PBE gives HfSnO<sub>4</sub> (space group P-3m1) (under biaxial strain of +2% in the (0001) plane) a calculated E<sub>g</sub> (direct) of 1.977 eV.
LAK predicts that a 2D sheet of PbSnO<sub>2</sub> has a calculated E<sub>g</sub> (direct) of 2.768 eV.
As measured, unstrained Al2Se3 (wurtzite, P63mc) has a band gap of 3.1 eV (298 K). WC predicts that Al<sub>2</sub>Se<sub>3</sub> (space group R3) (under biaxial strain of +1.5% in the (0001) plane) has a calculated E<sub>g</sub> (direct) of 0.904 eV.
PBE0@PBE gives a 2D sheet of GaSBr (ε<sub>biax</sub> = +1% in plane) a calculated E<sub>g</sub> (direct) of 3.174 eV.
HSE06@PBE gives KNaZn<sub>2</sub>F<sub>6</sub> (space group Fm-3m) ([001] axis strained by +3%, remaining dimensions unchanged) a calculated E<sub>g</sub> (direct) of 5.741 eV.
PBEsol gives Ca2WMoO8 (space group C2) a calculated E<sub>g</sub> (direct) of 3.275 eV.
Experimentally, GeO2 (P42/mnm) has a band gap of 4.68 eV (rutile). GW (G0W0 from PBE) gives rutile GeO<sub>2</sub> (space group P4<sub>2</sub>/mnm) a calculated E<sub>g</sub> (direct) of 2.757 eV.
HSE06@PBE predicts that calcite-type GaBO<sub>3</sub> (under biaxial strain of +2.4% in the (0001) plane) has a calculated E<sub>g</sub> (direct) of 5.542 eV.
r²SCAN predicts that NaAgBr<sub>2</sub> (space group P3m1) has a calculated E<sub>g</sub> (direct) of 2.314 eV.
Experiment gives K0.5Bi0.5TiO3 (alloy, P4mm) at ambient pressure an optical gap of 3.01 eV (ceramic, direct, UV-visible). HSEsol gives KBiTi<sub>2</sub>O<sub>6</sub> (space group P4/mmm) (under 10 GPa pressure) a calculated E<sub>g</sub> (direct) of 3.875 eV.
PBEsol predicts that HfSiC<sub>2</sub> (space group R3m) (under 6 GPa pressure) has a calculated E<sub>g</sub> (direct) of 1.171 eV.
HSE06 predicts that La<sub>2</sub>ScAlO<sub>6</sub> (space group P4/mmm) has a calculated E<sub>g</sub> (direct) of 4.381 eV.
PBEsol predicts that 2H-AuAlO<sub>2</sub> (space group P6<sub>3</sub>/mmc) has a calculated E<sub>g</sub> (direct) of 1.765 eV.
PBE0 predicts that Zn<sub>2</sub>SSe (space group P3m1) has a calculated E<sub>g</sub> (direct) of 2.982 eV.
PBE predicts that LaYTa2O8 (space group P2) has a calculated E<sub>g</sub> (direct) of 4.168 eV.
HSE06@PBE predicts that YKO<sub>2</sub> (space group P6<sub>3</sub>/mmc) (under 1.5 GPa pressure) has a calculated E<sub>g</sub> (direct) of 2.844 eV.
When SrS (Fm-3m) is measured, the smallest direct gap is 4.83 eV (NaCl type, single crystal, 2 K, direct gap at X point). PBEsol predicts that rock-salt SrS has a calculated E<sub>g</sub> (direct) of 2.862 eV.
HSE06@PBE predicts that GaB<sub>2</sub>P<sub>3</sub> (space group Cmc2<sub>1</sub>) (under biaxial strain of -1.2% in the (100) plane) has a calculated E<sub>g</sub> (direct) of 1.096 eV.
PBE predicts that CaSrTi<sub>2</sub>O<sub>6</sub> (space group P4/mmm) has a calculated E<sub>g</sub> (direct) of 2.119 eV.
LDA gives GeHf<sub>5</sub>N<sub>8</sub> (space group I-4) (under biaxial strain of -2.25% in the (001) plane) a calculated E<sub>g</sub> (direct) of 1.804 eV.
HSE06@PBE gives Cd<sub>4</sub>SSe<sub>2</sub>Te (space group Pm) (+2% biaxial (001) strain at constant perpendicular cell length) a calculated E<sub>g</sub> (direct) of 0.954 eV.
HSE06@PBE predicts that MgCd2Te3 (space group P3m1) (+1.2% uniaxial strain along [11-20]) has a calculated E<sub>g</sub> (direct) of 1.762 eV.
LAK predicts that GeSnO<sub>4</sub> (space group Cmmm) ([010] axis strained uniaxially by +3%) has a calculated E<sub>g</sub> (direct) of 1.824 eV.
PBE+D3(BJ) predicts that Janus SnSSe has a calculated E<sub>g</sub> (direct) of 1.230 eV.
PBEsol gives ThCN (space group C2/m) a calculated E<sub>g</sub> (direct) of 1.946 eV.
HSE06@PBE predicts that Mg<sub>2</sub>GaIn<sub>3</sub>O<sub>8</sub> (space group R-3m) has a calculated E<sub>g</sub> (direct) of 3.538 eV.
HSEsol+SOC gives In<sub>2</sub>AsP (space group P-4m2) (under biaxial strain of -2.4% in the (001) plane) a calculated E<sub>g</sub> (direct) of 0.745 eV.
When AlGa2N3 (alloy, P63mc) is measured, the band gap is 4.09 eV (film, photoluminescence peak). HSE06 gives AlGa<sub>2</sub>N<sub>3</sub> (space group P-3m1) a calculated E<sub>g</sub> (direct) of 3.798 eV.
HSE06@PBE gives Cs<sub>4</sub>HfSnCl<sub>12</sub> (space group R-3m) (under biaxial strain of +1.5% in the (10-10) plane) a calculated E<sub>g</sub> (direct) of 4.335 eV.
LAK predicts that Mg<sub>4</sub>S<sub>2</sub>SeTe (space group Cmmm) has a calculated E<sub>g</sub> (direct) of 1.882 eV.
In the lab, Al0.5In0.5P (alloy, F-43m) shows a smallest direct gap of 2.69 eV (film, 5 K). PBEsol predicts that InAlP2 (space group R3m) (on the lattice of GaAlP2) has a calculated E<sub>g</sub> (direct) of 2.122 eV.
optB88-vdW gives NaAuC2N2 (space group R-3) (at 5 GPa) a calculated E<sub>g</sub> (direct) of 0.662 eV.